{"compound": "Janus SnSSe", "space_group": "P3m1, no. 156", "system": "nanosheet, thickness of 3 layers", "method": "r2SCAN+rVV10", "remark": "doubtful", "electron affinity [eV]": 5.75}
{"compound": "ordered W0.5Mo0.5Se2", "space_group": "P-6m2, no. 187", "system": "P_Se (next to 3 Mo), -1.6% biaxial strain in the (0001) plane, 1/16 doping", "method": "PBE+D3(BJ)", "lattice constant a [Å]": 3.227, "lattice constant c [Å]": 12.63, "mean distance from the doped site to its 3 nearest neighbours [Å]": 2.395, "change in volume per atom [%]": -1.621}
{"compound": "PbFBr", "space_group": "P4/nmm", "system": "I substituting for Br, 1 in 8", "method": "PET-OMat-S+D3(BJ) (machine-learned potential)", "substitution energy [eV]": 0.56}
{"compound": "Ca2NF", "space_group": "R-3m, no. 166", "system": "(11-20) surface plane, t_film = 3.5 Å", "method": "SevenNet-0 (machine-learned potential)", "surface energy [J/m2]": 0.76}
{"compound": "GaCaGeH", "space_group": "P3m1, no. 156", "system": "(11-20) surface plane, t_film = 8.3 Å", "method": "LAK", "electron affinity [eV]": 3.49}
{"compound": "TiNbCN", "space_group": "R3m", "method": "DFT-PBEsol", "volume [Å³/atom]": 10.2}
{"compound": "ZnHgSeS", "space_group": "P3m1, no. 156", "method": "DFT-PBE", "volume [Å³/atom]": 25.1}
{"compound": "SnO2", "space_group": "Pbca, no. 61", "system": "(010) surface plane, t_film = 14.5 Å", "method": "DFT-r2SCAN", "electron affinity [eV]": 6.50, "lab value": "SnO2 (phase not stated): electron affinity = 4.3 eV (conduction band minimum relative to vacuum)"}
{"compound": "TaNbC2", "space_group": "P-6m2", "system": "(11-20) surface, 3.7 Å film", "method": "RPBE", "remark": "doubtful: it includes the strain energy of another functional's geometry", "surface energy [J/m2]": 1.92}
{"compound": "zinc-blende InN", "system": "Cu_i^×, calculated in a cell of 32 atoms", "method": "revTPSS", "theoretical gap between filled and empty levels [eV]": 0.000}
{"compound": "ordered Hf0.75Ti0.25O2", "space_group": "I-42m, no. 121", "system": "V_Hf^× (8-fold site), calculated in a cell of 24 atoms", "method": "DFT-PBE", "mean outward shift of the defect site's first shell of neighbours [Å]": 0.257, "largest shift of a host atom [Å]": 0.528}
{"compound": "Sn2Si3C4Ge", "space_group": "P3m1, no. 156", "system": "(11-20) surface plane, t_film = 3.4 Å", "method": "DFT (LDA)", "ionization energy [eV]": 4.82}
{"compound": "ordered ZnS0.5Se0.5", "space_group": "P3m1, no. 156", "method": "PBE+D3(BJ)", "remark": "doubtful: it includes the strain energy of another functional's geometry", "formation energy [eV/atom]": -0.75}
{"compound": "1T-HfSe2", "space_group": "P-3m1, no. 164", "method": "GLLB-SC", "hole mass (harmonic mean over directions) [m_e]": 0.317}
{"compound": "ε-SnCu3", "space_group": "Pmmn, no. 59", "method": "DFT-PBEsol", "lattice constant a [Å]": 4.259, "lattice constant b [Å]": 5.435, "lattice constant c [Å]": 4.787, "density [g/cm³]": 9.270, "mean distance to the nearest neighbour [Å]": 2.599, "shortest distance between two atoms [Å]": 2.567, "lab value": "a = 4.32, b = 5.49, c = 4.74 Å (diffraction, on the paper's own axes), density = 8.9 g/cm³ (orthorhombic Cu3Ti type)"}
{"compound": "MoTaSe4", "space_group": "P-6m2, no. 187", "system": "Br_Se (next to 3 Ta), 1/16 substitution", "method": "optB86b-vdW", "density of states within about 0.4 eV of the Fermi level [states/eV per atom]": 0.254}
{"compound": "AlInPAs", "space_group": "R3m, no. 160", "system": "(11-20) surface plane, t_film = 8.2 Å", "method": "DFT-PBE", "remark": "doubtful: it includes the strain energy of another functional's geometry", "surface energy [J/m2]": 0.63}
{"compound": "WAs", "space_group": "P63mc", "system": "(10-10) surface, 7.9 Å film", "method": "DFT-PBE", "remark": "doubtful", "density of states within about 0.4 eV of the Fermi level [states/eV per atom]": 0.840}
{"compound": "SnAl3Y2Si", "space_group": "Cm, no. 8", "method": "PET-OMAD-S (machine-learned potential)", "volume [Å³/atom]": 20.5}
{"compound": "HfSn2SSe5", "space_group": "Cm", "system": "sheet, 1 layer", "method": "rev-vdW-DF2", "remark": "doubtful", "electron affinity [eV]": 5.75}
{"compound": "t-HfO2", "system": "(100) surface plane, t_film = 16.2 Å", "method": "PW91", "remark": "doubtful: it includes the strain energy of another functional's geometry", "surface energy [J/m2]": 1.48}
{"compound": "AlAu2", "system": "thin film exposing the (001) face, ca. 9 Å thick", "method": "r2SCAN+SOC", "work function [eV]": 4.78}
{"compound": "α-CrSr2O4", "system": "(001) surface plane, t_film = 12.7 Å", "method": "DFT-PBE", "work function [eV]": 2.66}
{"compound": "In4AgNi", "space_group": "I422, no. 97", "system": "(100) surface plane, t_film = 10.0 Å", "method": "DFT-PBEsol", "density of states within about 0.2 eV of the Fermi level [states/eV per atom]": 0.485}